Simulation summary

Q: What does GGA-PBEsol give for MgZnS₂ (I4̄2d, #122) (+3% uniaxial strain parallel to [110])?
A: The mean atomic volume is 21.0 Å^3/atom.

Q: What does GGA-PBEsol give for ZrVCu₂Ge₄ (P4mm, #99)?
A: The mean atomic volume is 14.9 Å^3/atom.

Task: estimate the PET-MAD-S 1.6 (machine-learned potential) result for HfGe (Pnma, #62).
Answer: mean atomic volume 18.1 Å^3/atom

Q: What does r²SCAN give for Ca₂SnO₄ (Pnma, #62)?
A: The mean atomic volume is 15.5 Å^3/atom.
Measurements on Ca2SnO4 (Pbam) find a volume of 13.02 Å³/atom (diffraction).

Q: What does WC give for Fe₃PbSn₂ (P6/mmm, #191) (remark: not the ground state)?
A: The mean atomic volume is 18.3 Å^3/atom.

Task: estimate the r2SCAN+D3(BJ) result for RuO4 (I-42m) (at 1.5 GPa).
Answer: mean atomic volume 13.8 Å^3/atom

Task: estimate the PET-MAD-S 1.6+D3(BJ) (machine-learned potential) result for zincite (ZnO).
Answer: mean atomic volume 11.7 Å^3/atom
Measurements on ZnO (P63mc) find a volume of 11.90 Å³/atom (293 K, diffraction).

Task: estimate the r²SCAN result for GeSi₂ (Imma, #74) (biaxially strained by -3% in the (001) plane).
Answer: mean atomic volume 20.1 Å^3/atom

Q: What does GGA-PBEsol give for LiBiO2 (C2/c)?
A: The mean atomic volume is 15.0 Å^3/atom.
When LiBiO2 (Ibam) is measured, the volume is 14.51 Å³/atom (diffraction).

Q: What does GFN1-xTB (tight binding) give for Ga₅AlP₂As₄ (R3, #146) (+1.2% uniaxial strain parallel to [11̄00])?
A: The mean atomic volume is 23.2 Å^3/atom.

Q: What does GGA-PBEsol give for Ni₅Al₃ (Cmmm, #65)?
A: The mean atomic volume is 11.3 Å^3/atom.

Q: What does PET-OMat-S (machine-learned potential) give for AuSnSb₂ (Cmmm, #65) (at 2 GPa)?
A: The mean atomic volume is 25.7 Å^3/atom.